r2SCAN+rVV10 run on LuCrB₄ [Cmmm], spin polarization neglected finished: formation energy = -0.7 eV per atom
r2SCAN run on L21 Ru₂FeSn finished: volume = 15 Å³ per atom [experiment: volume 14.91 Å³/atom (diffraction)]
r2SCAN run on YNiGa5 [P4/mmm] finished: net magnetic moment = 0.0 μB per atom
r2SCAN run on Zr₄BeN₂ [Cmcm], neutral N vacancy (V_N) finished: change of the net moment by a vacancy = 0.00 μB
PET-MAD, on structures that it relaxed and DFT didn't run on cubic perovskite BaNbO₃ (100) (remark: on the BaO side of (100), O next to Ba, H to O) finished: energy of H2O's fragments side by side by a learned potential, which relaxed the structures = -1.24 eV
r2SCAN+rVV10 run on TlBaVO₄ [Pnma] finished: net magnetic moment = 0.0 μB per atom
r2SCAN run on BaLa₂O₂ (123̄2) [P3̄m1] (remark: perhaps lowered by a distortion) finished: surface energy = 0.5 J/m²
r2SCAN+rVV10 run on 4M-YSeF finished: formation energy = -3.2 eV per atom